DFT results

With PBEsol, we obtain for Pt₃NiCu₈ (Pmmm, no. 47) a volume per atom of 12.3 Å³/atom.

With HSE06@PBE, we obtain for ordered Ga₀.₅Al₁.₅O₃ (R3̄, no. 148) (R-3 order with 50% unlike pairs) a calculated bandgap of 6.37 eV. In experiments on Ga0.5Al1.5O3 (alloy, R-3c), the band gap is 7.88 eV (film, XPS energy-loss onset).

With PBEsol, we obtain for ordered Ba₀.₅Ca₀.₅TiO₃ (I4̄2m, no. 121) a crystal density of 5.167 g cm⁻³, an average nearest-neighbor distance of 2.088 Å, a cell parameter a of 5.490 Å, a cell parameter along the c axis of 7.871 Å and a Ba-site bond length averaged over the 12 nearest neighbours of 2.767 Å.

Calculations on ordered Ti₀.₅Zr₀.₅WSi₂ (Pmm2, no. 25) (on the lattice of TiW2NbSi4) with LDA yield a N(E) within ~0.2 eV of EF of 0.465 states/eV per atom.

Calculations on Zr₂Co₂BiSb (R3m, no. 160) with PET-OMat-S (machine-learned potential) yield an enthalpy of formation of -0.59 eV/atom.

Calculations on a freestanding sheet of GeS with LDA yield a hole effective mass (harmonic mean over directions) of 0.597 mₑ.

Calculations on a freestanding sheet of WSSe (+2% biaxial strain in its plane) with PBEsol (remark: doubtful) yield an E_vac − E_VBM of 5.05 eV.

With PBE, we obtain for pyrochlore Os₂Hg₂O₇ a crystal density of 10.65 g cm⁻³, an average nearest-neighbor distance of 2.027 Å, a cell parameter a of 10.37 Å and an Os-site bond length averaged over the 6 nearest neighbours of 1.946 Å. In experiments on Os2Hg2O7 (Fd-3m), a = 10.245 Å (cubic pyrochlore, 300 K, powder XRD on crushed crystal).

Calculations on In₂Ga₃AlN₆ (Cm, no. 8) (+1.2% biaxial strain in the (100) plane) with GFN1-xTB (tight binding) yield a volume per atom of 14.3 Å³/atom.

With PBEsol, we obtain for tetragonal BaWO₄ an energy relative to the Cmcm phase of -59.17 meV atom⁻¹.

With PBEsol, we obtain for Sr2RuTaO6 (P4/mmm) a N(E) within ~0.2 eV of EF of 0.300 states/eV per atom, a spin polarization around the Fermi energy of -18.80 % and a highest spin moment of any atom of 0.717 μ_B.

With MACE-MPA-0 (machine-learned potential), we obtain for Nb₂CoAl (F4̄3m, no. 216) a lowest optical-branch frequency at the BZ center (negative for an imaginary mode) of 148.4 cm-1.

With PET-OMAD-S (machine-learned potential), we obtain for orthorhombic PtGe (+2% uniaxial strain along [010]) a total energy per atom referenced to zero strain of 1.583 meV atom⁻¹ and a uniaxial stress σ (positive in tension) of 1.669 GPa.

Calculations on AgSn (R3̄m, no. 166) with PBE (remark: doubtful: it includes the strain energy of another functional's geometry) yield an enthalpy of formation of 0.07 eV/atom.

With PBE+U, we obtain for Sr₂FeF₆ (Cmce, no. 64) a volume per atom of 15.9 Å³/atom.

With HSE06, we obtain for BiGaO₃ (I4/mcm, no. 140) (on the lattice of BiAlO3) a calculated minimum direct band gap of 2.680 eV.

Calculations on GeSc₂STe₃ (Imm2, no. 44) with PBE yield a volume per atom of 27.8 Å³/atom.

With r2SCAN, we obtain for IrPt7Si8 (Pm) (+3% biaxial strain in the (100) plane) a longest Pt–neighbour distance in the first coordination sphere of 3.053 Å and an εzz (z normal to the (100) plane) of -2.340 %.

Calculations on cinnabar (HgS) with GW (G₀W₀@LDA) yield a calculated bandgap of 1.88 eV. Measurements on HgS (P3221) find a band gap of 2.1 eV (cinnabar (alpha), direct).

Calculations on Mg3ZnO4 (Cmmm) (-2.4% uniaxial strain along [010], other dimensions held) with PBE yield an average nearest-neighbor distance of 2.079 Å, a shortest bond length from Zn to its first coordination sphere of 2.101 Å and a longest Zn–neighbour distance in the first coordination sphere of 2.169 Å.

With PBEsol, we obtain for ordered LiTa₀.₅Nb₀.₅O₃ (R3̄, no. 148) (-0.8% biaxial strain in the (0001) plane) an εzz (z normal to the (0001) plane) of 0.589 %.

Calculations on W2Se3S (Cm) (+1.6% biaxial strain in the (001) plane) with GFN1-xTB (tight binding) yield a volume per atom of 18.7 Å³/atom.

Calculations on Fe₂CoPt (Cmmm, no. 65) with PBE yield a net magnetization of 1.86 μB/atom.

Calculations on a freestanding sheet of Bi₂ScSbTe₆ with HSE06 (remark: doubtful) yield an E_vac − E_VBM of 5.81 eV.

Calculations on matlockite (PbFCl) (P4/nmm, no. 129) (+1.5% biaxial strain in the (001) plane) with PBE yield a volume per atom of 21.3 Å³/atom. Experimentally, unstrained PbFCl (P4/nmm) has a volume of 20.40 Å³/atom (diffraction).

Calculations on a freestanding sheet of ordered InSe₀.₅S₀.₅ (+4% uniaxial strain in its plane, at right angles to a shortest lattice vector) with PBEsol+D3 (remark: doubtful) yield a hole effective mass (harmonic mean over directions) of 2.538 mₑ.

Calculations on Hg₂AsI (R3m, no. 160) with PBEsol+D3 yield a volume per atom of 32.2 Å³/atom.

With SevenNet-0 (machine-learned potential), we obtain for pyrochlore Lu2Zr2O7 (Fd-3m) a B0 of 174 GPa.

Calculations on SiGe (P-3m1) (+1.2% biaxial strain in the (0001) plane) with Tersoff (force field) yield a total energy per atom referenced to zero strain of 3.754 meV atom⁻¹ and an average in-plane stress (σxx + σyy)/2 (tensile > 0) of 2.315 GPa.

With PBE, we obtain for La₂YLuO₆ (P3m1, no. 156) (-1.5% biaxial strain in the (0001) plane) a calculated minimum direct band gap of 4.294 eV.

Calculations on Cr₄TiCN₄ (P3m1, no. 156) with PBE yield a spin polarization around the Fermi energy of -15.92 % and a highest spin moment of any atom of 0.297 μ_B.

Calculations on GaGeSiO₆ (P2, no. 3) with LDA yield a N(E) within ~0.2 eV of EF of 0.875 states/eV per atom.